compound & measured & method & rigidity modulus [GPa] & Young's modulus E [GPa] \\
\hline
cubic SrVO$_3$ & shear modulus 90 GPa, Young's modulus 224 GPa & PBEsol & 120 & 300 \\